Computed values

We ran r2SCAN+rVV10 on monoclinic CdP₄ in #14 and found that its incompressibility is 68 GPa. When orthorhombic CuLi₅O₃ in #71 is calculated with r2SCAN, the volume is 9.4 Å^3/atom. When orthorhombic Ca₅GeAs₂ in #40 is calculated with r2SCAN+rVV10, the crystal density is 3.28 g/cc, the energy above the convex hull of competing phases is 15 meV atom⁻¹, the cohesive energy per atom is 3.78 eV/atom and the density of states at the Fermi energy is 0.04 per eV per atom. When orthorhombic KAsO₃ in #20 is calculated with HSE06, the calculated smallest valence-to-conduction band separation at the same k-point is 5.62 eV, the crystal density is 2.96 g/cc and the energy above the convex hull of competing phases is 27 meV atom⁻¹. We ran HSE06 on YZnInO4 in R3m and found that its calculated energy band gap is 3.28 eV. When monoclinic NiRbO₂ in #12 is calculated with r2SCAN+rVV10, the heat of formation is -1.34 eV/atom. We ran r2SCAN on Dy3ScS6 in R3 and found that its volume is 24.1 Å^3/atom. We ran r2SCAN on LaCo3Ni2 in P6/mmm and found that its crystal density is 8.39 g/cc, its energy above the convex hull of competing phases is 101 meV atom⁻¹, its cohesive energy per atom is 4.61 eV/atom and its density of states at the Fermi energy is 0.90 per eV per atom. We ran r2SCAN on orthorhombic RhTaGe in #62 and found that its volume is 15.2 Å^3/atom. When rhombohedral CuLuO₂ in #166 is calculated with DD-r2SCANH with spin-orbit coupling, the DD-r²SCANH direct–fundamental gap difference E_g,dir − E_g is 0.13 eV. When CsCl-type OsHf (ISPIN = 1) is calculated with PBE, the volume is 17.3 Å^3/atom. When OsHf (Pm-3m) is measured, the volume is 16.99 Å³/atom (diffraction). We ran r2SCAN on orthorhombic As₂P₂Te in #19 and found that its calculated smallest valence-to-conduction band separation at the same k-point is 1.34 eV. We ran HSE06 on cubic RhCuRb₂Cl₆ in #225 and found that its calculated energy band gap is 1.45 eV. When tetragonal SrCs₂H₄ in #139 (start: HSE06) is calculated with G₀W₀@HSE06, the lowest direct QP gap from one-shot GW starting from HSE06 is 5.60 eV and the G0W0 offset of the lowest direct gap above the band gap (HSE06 starting point) is 0.00 eV. When tetragonal YbCaS₂ in #123 is calculated with r2SCAN, the incompressibility is 63 GPa. We ran r2SCAN on cubic AlMnIr₂ in #221 and found that its crystal density is 14.10 g/cc, its energy above the convex hull of competing phases is 26 meV atom⁻¹, its cohesive energy per atom is 6.01 eV/atom and its density of states at the Fermi energy is 0.41 per eV per atom. We ran PBE on cubic Ru₇Mg₄As₆ in #229 and found that its largest atomic magnetic moment is 0.27 μB, its magnetic polarization J is 0.08 T, its magnitude of the spin polarisation of the Fermi-level density of states is 72 % and its energy by which FM order is favored over the best competing order is 7 meV per magnetic atom. When triclinic Mo₅Cs₃S₁₀F₃ in #2 is calculated with r2SCAN+rVV10, the volume is 21.1 Å^3/atom. We ran r2SCAN on trigonal In₂Mg₂Se₅ in #164 and found that its r2SCAN electronic dielectric constant is 6.31. When monoclinic Sn₄CaCs₂ in #15 is calculated with r2SCAN, the net spin moment is 0.00 Bohr magnetons per atom. We ran r2SCAN on Li2NdSn in Fm-3m and found that its G-modulus is 34.5 GPa and its E-modulus is 84 GPa. When cubic LuLi₃O₃ in #221 is calculated with r2SCAN, the r2SCAN electronic dielectric constant is 3.30. We ran r2SCAN on cubic GaWFe₂ in #225 and found that its net spin moment is 0.00 Bohr magnetons per atom. When Ba4CrSe5 in P4/nmm is calculated with r2SCAN+rVV10, the volume is 32.8 Å^3/atom. We ran r2SCAN+rVV10 on orthorhombic Mo₂KBr₇ in #63 and found that its calculated energy band gap is 1.84 eV. We ran r2SCAN on orthorhombic CaO₂ in #58 and found that its heat of formation is -2.09 eV/atom. As measured, CaO2 (I4/mmm) has a formation enthalpy of -157.5 kcal/mol, or -2.277 eV/atom. We ran r2SCAN on monoclinic LaSb₂ in #12 and found that its heat of formation is -1.03 eV/atom. In experiments on LaSb2 (Cmce), the formation enthalpy is -276 kJ/mol, or -0.954 eV/atom (300 K, direct-reaction isoperibol calorimetry). When MnNiP in P4/nmm is calculated with r2SCAN+rVV10, the largest atomic magnetic moment is 3.34 μB, the magnetic polarization J is 0.00 T, the magnitude of the spin polarisation of the Fermi-level density of states is 0.0 % and the energy by which FM order is favored over the best competing order is -191 meV per magnetic atom. When α-GeS is calculated with r2SCAN, the r2SCAN electronic dielectric constant is 9.36. In experiments on it, the electronic permittivity is 14.8 (along c). We ran r2SCAN+U on Cs2AgCoF6 in I4/mmm and found that its crystal density is 5.35 g/cc and its energy above the convex hull of competing phases is -26 meV atom⁻¹. When tetragonal Fe₂ThGe₂ in #139 (ISPIN = 1) is calculated with r2SCAN, the crystal density is 9.83 g/cc, the cohesive energy per atom is 4.90 eV/atom and the density of states at the Fermi energy is 0.67 per eV per atom. When cubic CdRbF₃ in #221 is calculated with HSE06, the calculated energy band gap is 5.23 eV.